Computed values

According to DFT (PBEsol), 6H-GeC (initial space group P63mc, form 1) has a V/N of 11.9 Å^3/atom.
According to DFT (PBE), TaSi2CGe2 in Cm has a formation energy from the elements of 0.31 eV per atom.
At the GW (G0W0@PBE) level, GaAl2PAs2 in P3m1 (under biaxial strain of +0.75% in the (0001) plane) shows a theoretical E_gap of 1.68 eV.
According to DFT (PBE), tetragonal PbTiO3 in P4mm (remark: doubtful: it relaxed to a cell whose proportions differ from the given one's by over 8%) has a V/N of 14.0 Å^3/atom. As measured, PbTiO3 (P4mm) has a volume of 12.63 Å³/atom (diffraction).